{"compound": "orthorhombic tin zinc oxide (SnZnO2)", "space_group": "Aem2", "method": "rev-vdW-DF2", "computed VBM–CBM gap [eV]": 1.71}
{"compound": "hexagonal La2SSe2", "space_group": "P-6m2", "system": "(10-10) biaxial strain, ε = -1.5%", "method": "r2SCAN", "volume [Å^3/atom]": 34.4}
{"compound": "Cu3V2Sb4", "space_group": "P63/mmc", "system": "-2.25% uniaxial strain along [1-100]", "method": "SevenNet-0 (machine-learned potential)", "volume [Å^3/atom]": 18.7}
{"compound": "anatase TiO2", "space_group": "I41/amd", "system": "+1% biaxial strain in the (001) plane", "method": "PET-OMat-S (machine-learned potential)", "lowest zone-centre optic mode frequency (negative when imaginary) [cm^-1]": 71.74}
{"compound": "monoclinic NbSe2Br2", "space_group": "C2/m", "system": "(001) biaxial strain, ε = +2.4%", "method": "PBE+D3(BJ)", "E_strain [meV/atom]": 9.110, "mean in-plane normal stress in the tension-positive convention [GPa]": 2.321}
{"compound": "hexagonal VNb2CN2", "space_group": "P-6m2", "method": "MACE-MPA-0 (machine-learned potential)", "G_Hill [GPa]": 104.0, "Young's modulus E in the Hill approximation [GPa]": 278.3, "elastic stiffness c11 [GPa]": 449.9, "elastic stiffness c12 [GPa]": 190.9, "elastic stiffness c13 [GPa]": 192.1, "elastic stiffness c33 [GPa]": 526.8}
{"compound": "monoclinic Li6S2HCl", "space_group": "C2", "method": "PBEsol", "a-axis lattice constant [Å]": 6.692, "length of lattice vector b [Å]": 5.796, "c-axis length [Å]": 8.917, "D_calc [g/cm3]": 1.385, "conventional unit cell angle β [deg]": 99.69}
{"compound": "3R-gallium selenide", "system": "(0001) biaxial strain, ε = +1%", "method": "PBE0@PBE", "remark": "doubtful: the step to a band edge, which was taken from another method's bands, may not hold here", "computed Eg (direct) [eV]": 1.590, "experiment": "unstrained GaSe (R3m): band gap 2.0 eV"}
{"compound": "hexagonal intermetallic IrCu", "space_group": "P-6m2", "method": "PBE", "D_calc [g/cm3]": 15.67, "mean NN distance [Å]": 2.669, "a-axis lattice constant [Å]": 2.683, "c-axis length [Å]": 4.346, "average Ir-site bond length (12 nearest neighbors) [Å]": 2.676}
{"compound": "PdAu2In3", "space_group": "R3m", "system": "at 8 GPa", "method": "PBE", "D(E) averaged from about 0.2 eV below to about 0.2 eV above EF [states/eV per atom]": 0.379}
{"compound": "monoclinic hafnium titanium carbide (HfTiC2)", "space_group": "Cm", "method": "PBE", "formation energy from the elements [eV atom⁻¹]": -0.90}
{"compound": "rhombohedral bismuth telluride", "space_group": "R-3m", "system": "ε_biax = +1.6% in the (0001) plane, all other strains zero", "method": "PBE+D3(BJ)", "computed VBM–CBM gap [eV]": 0.22, "experiment": "unstrained Bi2Te3 (tetradymite-type, R-3m): band gap 0.13 eV (300 K)"}
{"compound": "orthorhombic intermetallic NiMn", "space_group": "Amm2", "system": "15 GPa", "method": "MEAM (force field)", "volume [Å^3/atom]": 10.8, "experiment": "NiMn (P4/mmm) at ambient pressure: volume 11.89 Å³/atom (diffraction)"}
{"compound": "orthorhombic bismuth niobate", "space_group": "Cmmm", "method": "MACE-MPA-0 (machine-learned potential)", "remark": "without LO-TO splitting", "highest phonon wavenumber at q = 0 (without LO–TO splitting) [cm^-1]": 707, "experiment": "BiNbO4 (Pnna): highest zone-centre phonon 894 cm⁻¹ (powder, Raman scattering at room temperature)"}
{"compound": "orthorhombic barium zirconium titanium oxide (Ba2ZrTiO6)", "space_group": "Pmm2", "system": "initial symmetry Pmm2", "method": "HSE06", "computed VBM–CBM gap [eV]": 3.88, "experiment": "Ba2ZrTiO6 (alloy, Pm-3m): band gap 3.3 eV (diffuse reflectance)"}
{"compound": "monoclinic cobalt palladium germanide (CoPdGe2)", "space_group": "P21", "system": "(001) biaxial strain, ε = -1%", "method": "PBE", "D(E) averaged from about 0.2 eV below to about 0.2 eV above EF [states/eV per atom]": 0.502}
{"compound": "hexagonal TiReS2Se2", "space_group": "P-6m2", "system": "(0001) biaxial strain, ε = -1.5%", "method": "PBE+D3(BJ)", "volume [Å^3/atom]": 18.1}
{"compound": "WCoAl", "space_group": "P3112", "method": "PBEsol", "computed VBM–CBM gap [eV]": 0.00}
{"compound": "monoclinic Ga7P6As", "space_group": "Cm", "method": "PET-MAD-S 1.6 (machine-learned potential)", "volume [Å^3/atom]": 20.6}
{"compound": "orthorhombic InAl3P2As2", "space_group": "Pmm2", "system": "[100] axis strained uniaxially by -1.6%", "method": "PBE", "hole eff. mass (directional harmonic avg.) [m0]": 0.250, "E_strain [meV/atom]": 2.014, "uniaxial stress (tension positive) [GPa]": -1.716}
{"compound": "CdSnZn2O4", "space_group": "Imm2", "system": "at 2.5 GPa", "method": "PBE+D3(BJ)", "volume [Å^3/atom]": 14.6}
{"compound": "Sc2GaN3", "space_group": "I4/mmm", "method": "PBE", "electron effective mass [m0]": 0.25}
{"compound": "monoclinic sodium zinc orthosilicate", "space_group": "Pc", "method": "MACE-MPA-0 (machine-learned potential)", "volume [Å^3/atom]": 13.1, "experiment": "volume 12.51 Å³/atom (diffraction)"}
{"compound": "h-MgO", "space_group": "P63/mmc", "system": "-2.4% biaxial strain in the (11-20) plane", "method": "PBE", "remark": "doubtful; without LO-TO splitting", "highest phonon wavenumber at q = 0 (without LO–TO splitting) [cm^-1]": 577, "experiment": "unstrained MgO (rocksalt, Fm-3m): highest zone-centre phonon 396 cm⁻¹ (single crystal, 300 K, infrared spectroscopic ellipsometry)"}